Computed values

Crystal & Symmetry & Case & Theory & Result & expt. \\
\hline
BaBeGeO$_{4}$ & #14 & - & r2SCAN (on a learned potential's structures, which DFT didn't relax again where its forces were small, with any size correction from that potential's own relaxations) & interstitial Cu migration barrier along the lowest-energy path 0.47 eV & - \\
Li2ThI6 & P-31c, no. 163 & (10-10) slab, slab: large & the study of adsorption in HSE06 (starting from r2SCAN+rVV10's structures) & CO adsorption energy (HSE06) -0.18 eV & - \\
ZnCN$_{2}$ & #122 & - & r2SCAN & density ρ 3.34 g/cm^3; E$_{hull}$ (compound itself excluded from the hull) -132 meV atom⁻¹; atomization energy per atom 4.80 eV/atom & - \\
K$_{2}$CuAs & #63 & - & an optimally tuned hybrid with spin-orbit coupling & computed E$_{g}$ 2.3 eV & - \\
CsTh$_{2}$As$_{2}$P & #164 & temperature: 300 & r2SCAN+rVV10 & phonon thermal conductivity κ$_{ph}$ in the direction where it is highest, from the Boltzmann equation with r2SCAN at room temperature 3.50 W/(m·K); directionally averaged lattice thermal conductivity κ$_{l}$ at room temperature for a monoisotopic composition (Peierls–Boltzmann equation, r2SCAN) 2.92 W/(m·K); proportion of heat-carrying phonon scattering due to four-phonon interactions in an r2SCAN BTE calculation at room temperature 10.0 %; mean free path above which phonons carry half of the heat at room temperature (Boltzmann transport, r²SCAN) 23.0 nm; lattice thermal conductivity along the a axis at room temperature from the Boltzmann transport equation with r2SCAN 3.50 W/(m·K); phonon thermal conductivity along b at room temperature from r²SCAN Boltzmann transport calculations 3.50 W/(m·K) & - \\
ScFeP & #62 & - & r2SCAN & net magnetic moment μ 0.7 μB/atom & - \\
AgAsO2F2 & Cmmm & (021) surface & r2SCAN & surface energy σ 0.4 J/m2 & - \\
SnGeO$_{3}$ & #148 & - & PBEsol & formation enthalpy -1.6 eV/atom & - \\
CoMnTe2 & P-3m1 & - & r2SCAN & density ρ 7.15 g/cm^3; E$_{hull}$ (compound itself excluded from the hull) 107 meV atom⁻¹; atomization energy per atom 3.38 eV/atom; density of states at the Fermi level 0.27 per eV per atom & - \\
(001)-oriented Mo$_{3}$Ge$_{2}$Si$_{4}$ surface & #69 & - & r2SCAN & surface energy σ 2.0 J/m2 & - \\
MgAl$_{6}$Si$_{4}$C$_{9}$ & #15 & - & HSEsol & formation enthalpy -0.2 eV/atom & - \\
Fe & #8 & - & r2SCAN & net magnetic moment μ 2.7 μB/atom & Fe (bcc, Im-3m): saturation moment per atom = 2.219 μB \\
(110)-oriented BaPtSb surface & #198 & slab: large & BEEF-vdW, on RPBE's structures & BEEF-vdW hydrogen adsorption energy E$_{ads}$ -0.18 eV; adsorption energy ΔE$_{ads}$ of CO calculated with the BEEF-vdW functional -1.06 eV; hydrogen adsorption energy minus CO adsorption energy calculated with the BEEF-vdW functional 0.88 eV & - \\
antiperovskite Sr$_{3}$GeO & #62 & hydrogen interstitial defect & the study of a defect (r2SCAN+rVV10, against HSE06's band edges) & defect formation energy at mid-gap under the most favorable growth conditions 0.98 eV & - \\
YZnAsO & #129 & - & HSE06 & computed E$_{g}$ 1.8 eV & band gap = 1.9 eV (optical) \\
Mg$_{27}$PtSe$_{26}$ & #216 & - & HSEsol & bandgap calculated with spin–orbit coupling (SOC) 3.48 eV; density ρ 3.45 g/cm^3; E$_{hull}$ (compound itself excluded from the hull) 78 meV atom⁻¹ & - \\
MgHf$_{4}$Ti$_{7}$N$_{12}$ & #10 & - & r2SCAN & net magnetic moment μ 0.0 μB/atom & - \\
Zr3In & Pm-3n & - & r2SCAN & elastic shear modulus 54 GPa; elastic modulus (E) 137 GPa & - \\
(102)-oriented chalcopyrite MgSiP$_{2}$ surface & - & - & r2SCAN & surface energy σ 0.9 J/m2 & - \\
Ti3Ga2N2 & I4/mmm & - & r2SCAN & volume 12 Å³ per atom & - \\
LiZnI3 & P1 & - & DD-RSH-CAM with spin-orbit coupling & computed E$_{g}$ 4.4 eV & - \\
BeZr$_{6}$Cl$_{12}$ & #148 & - & HSE06 & computed minimum vertical gap between the valence and conduction bands 1.66 eV & - \\
LiBaAl3N4 & P42/m & (100) surface & r2SCAN+rVV10 & surface energy σ 1.5 J/m2 & - \\
(031)-oriented BaCuSi surface & #71 & - & r2SCAN & surface energy σ 0.6 J/m2 & - \\
AcRhSi3 & I4mm & (103) surface & r2SCAN & surface energy σ 1.3 J/m2 & - \\
ScVO3 & R-3 & (01-12) surface & r2SCAN & ionization energy 3.2 eV & - \\
Sb$_{4}$Te & #164 & - & r2SCAN+D4 & volume 31 Å³ per atom & - \\
CrICl & #59 & - & r2SCAN+rVV10 & net magnetic moment μ 0.0 μB/atom & - \\
Rh$_{3}$Se$_{8}$ & #148 & - & r2SCAN & formation enthalpy -0.5 eV/atom & - \\
Mg$_{2}$WMo$_{5}$Se$_{8}$ & #1 & - & r2SCAN & density ρ 6.67 g/cm^3; E$_{hull}$ (compound itself excluded from the hull) 39 meV atom⁻¹; atomization energy per atom 4.49 eV/atom & - \\
CuTcO$_{4}$ & #63 & - & r2SCAN+U+rVV10 & K$_{0}$ 47 GPa & - \\
Ni7Al2O10 & P-1 & - & r2SCAN+U & density ρ 5.92 g/cm^3; E$_{hull}$ (compound itself excluded from the hull) 57 meV atom⁻¹ & - \\